How well do first-principles methods describe CdI2-type FeBr2 (P-3m1)?

Cohesive energy
- calculated, PBE: 2.99 eV/atom
- calculated, r2SCAN+rVV10: 3.33 eV/atom
- experiment: 3.09 eV per atom (heats of formation)

Formation energy
- calculated, PBE: -0.433 eV/atom
- calculated, rVV10: -0.665 eV/atom
- calculated, r2SCAN+rVV10: -0.7 eV/atom
- calculated, vdW-DF: -0.814 eV/atom
- calculated, rev-vdW-DF2: -0.637 eV/atom
- experiment: -251 kJ/mol, or -0.867 eV/atom (formation enthalpy, 298 K)

Lattice constant c
- calculated, rVV10: 6.176 Å
- calculated, rev-vdW-DF2: 6.214 Å
- calculated, r2SCAN+rVV10: 6.192 Å
- experiment: 6.171 Å (hexagonal)
- experiment: 6.17 Å (CdI2 type)

Density
- calculated, r2SCAN+rVV10: 4.79 g/cm³
- calculated, rev-vdW-DF2: 4.93 g/cm³
- calculated, PBE: 4.13 g/cm³
- calculated, rVV10: 4.769 g/cm³
- experiment: 4.636 g/cm³ (C6)
- experiment: 4.64 g/cm³ (CdI2 type)

Net moment
- calculated, RPBE: 1.333 μB/atom
- calculated, rVV10: 1.333 μB/atom
- calculated, PW91: 1.333 μB/atom
- calculated, r2SCAN+rVV10: 1.333 μB/atom
- calculated, LAK: 1.333 μB/atom
- calculated, PBEsol: 1.333 μB/atom
- calculated, vdW-DF: 1.333 μB/atom
- calculated, LDA: 1.333 μB/atom
- calculated, r²SCAN: 1.333 μB/atom
- calculated, rev-vdW-DF2: 1.333 μB/atom
- calculated, HSE06: 1.333 μB/atom
- calculated, LDA (VWN): 1.333 μB/atom
- calculated, HSEsol: 1.333 μB/atom
- calculated, PBE: 1.333 μB/atom
- experiment: 1.416 μB (saturation moment per atom, in a saturating field, 4.2 K, magnetization above the metamagnetic transition at 3.15 T)

Bulk modulus
- calculated, rev-vdW-DF2: 23.89 GPa
- experiment: 21.7 GPa